First-principles data

Q: What does DFT-LDA give for ordered In₀.₂Ga₀.₈As [Imm2, #44]?
A: The modulus of rigidity (Hill average) is 41.23 GPa, the E_Hill is 103.3 GPa, the polycrystalline Poisson's ratio ν (Hill average) is 0.253, the empirically predicted hardness H_V is 6.226 GPa, the polycrystalline P-wave velocity is 4.765 km/s and the shear sound speed (polycrystalline) is 2.739 km/s.

Q: What does DFT-LDA give for the Ga_Si defect (site 1 of 5) in GeSi₅C₅Sn [P3m1, #156] (1 in 20)?
A: The density of states within about 0.4 eV of the Fermi energy is 0.094 states/eV per atom.

Q: What does r²SCAN give for the V_Zn (q = 0) defect in ordered Mg₀.₅Zn₀.₅SnO₃ [R3, #146] (40-atom cell)?
A: The total magnetic moment per cell is 2 Bohr magnetons and the maximum site-projected spin moment is 0.371 Bohr magnetons.

As measured, GaSb (F-43m) has an ionisation energy of 4.76 eV.
Q: What does GGA-PBEsol give for the (10-10) surface plane of 2H-GaSb (7.5 Å film)?
A: The ionization potential is 4.6 eV.

Experiment gives undoped SrTiO3 (perovskite, Pm-3m) a band gap of 3.3 eV.
Task: estimate the HSEsol result for the Ga_Ti defect in cubic SrTiO₃ [Pm-3m, #221] (1 in 8).
Answer: calculated widest gap in the density of states around E_F 3.129 eV and calculated HOMO-LUMO gap 0.000 eV

Q: What does HSE give for Fe₂SbAsS₂ [P2₁, #4] (remark: doubtful: it includes the strain energy of another functional's geometry)?
A: The alloy formation enthalpy from the P21/c parent compounds FeSbS and FeAsS is 26.54 meV/atom.

Task: estimate the GGA-PBEsol result for the (100) surface plane of ordered GaP₀.₄As₀.₄Sb₀.₂ [Imm2, #44] (8.0 Å film).
Answer: calculated minimum direct energy gap 0.708 eV

Task: estimate the GGA-PBEsol result for the (110) surface plane of YScInN₃ [I4mm, #107] (9.3 Å film).
Answer: ionization potential 3.7 eV

Q: What does WC give for Cr₃NiSb₄ [P-3m1, #164]?
A: The density of states within about 0.4 eV of the Fermi energy is 0.690 states/eV per atom, the DOS spin polarization near E_F is -0.63 % and the maximum site-projected spin moment is 2.630 Bohr magnetons.

In experiments on MgTiO3 (R-3), the volume is 10.25 Å³/atom (diffraction).
Q: What does DFT-LDA give for geikielite (MgTiO3) [R-3]?
A: The average volume per atom is 10 Å³/atom.

Q: What does GGA-PBE give for the (010) surface of Mo3WSi8 [Immm] (7.8 Å film)?
A: The calculated bandgap energy is 0.0 eV.

Q: What does GGA-PBEsol give for Fe₂Co [Fmmm, #69]?
A: The lattice constant a is 2.789 Å, the b lattice parameter is 3.967 Å, the lattice constant c is 11.87 Å, the mass density is 8.627 g/cm^3, the average nearest-neighbor distance ⟨d_NN⟩ is 2.413 Å and the minimum distance between any two atoms is 2.413 Å.

Q: What does rev-vdW-DF2 give for the I_Se defect (site 1 of 3) in ordered SnS₁.₂₅Se₀.₇₅ [P1, #1] (1 in 6) (remark: doubtful: it includes the strain energy of another functional's geometry)?
A: The substitution energy is -0.2 eV.

Q: What does GGA-PBEsol give for the N_O defect in cuprite-type Ag₂O (1 in 8)?
A: The lattice constant a is 4.701 Å, the mean distance between the dopant and its 4 nearest neighbours is 1.981 Å and the volume change per atom is -0.982 %.

Task: estimate the GGA-PBE result for EuAlGa3 [I4mm].
Answer: mass density 6.162 g/cm^3, average nearest-neighbor distance ⟨d_NN⟩ 2.716 Å, lattice constant a 4.432 Å, lattice constant c 10.65 Å, average distance between Ga and its 4 nearest neighbours 2.620 Å and average distance between Al and its 4 nearest neighbours 2.586 Å

Q: What does GGA-PBEsol give for the V_In (q = 0) defect in AuCu3-type ScIn₃ (32-atom cell, Sc-rich)?
A: The E_f is 0.2 eV.

Q: What does AM05 give for the Hg_B defect in calcite-type InBO₃ (1 in 8) (remark: doubtful: it includes the strain energy of another functional's geometry)?
A: The substitution energy is 9.2 eV.

Q: What does vdW-DF-cx give for the (010) surface plane of TaVO₅ [P2₁/m, #11] (5.6 Å film)?
A: The conduction band minimum below the vacuum level is 4.7 eV.

Task: estimate the DFT-LDA result for the (101) surface plane of CsMn₂P₂ [I4/mmm, #139] (7.3 Å film).
Answer: E_vac − E_F 3.8 eV

Q: What does GGA-PBEsol give for the (110) surface plane of MgZrRuIn [P4mm, #99] (6.9 Å film)?
A: The E_vac − E_F is 4.2 eV.

Q: What does GGA-PBE give for Ti-site vanadium in PX-phase PbTiO₃ (25% V)?
A: The total magnetic moment per cell is 1 Bohr magnetons.

Task: estimate the PET-OMAD-S (machine-learned potential) result for CuPt-ordered In₀.₅Al₀.₅P [R3m, #160].
Answer: C44 29.39 GPa

Task: estimate the PET-OMat-S (machine-learned potential) result for Nb substituting for Ta in Ta [Im-3m] (1 in 32).
Answer: substitution energy 0.0 eV

Q: What does rVV10 give for ThS₃ [P2₁/m, #11]?
A: The electron band mass is 0.65 m_e.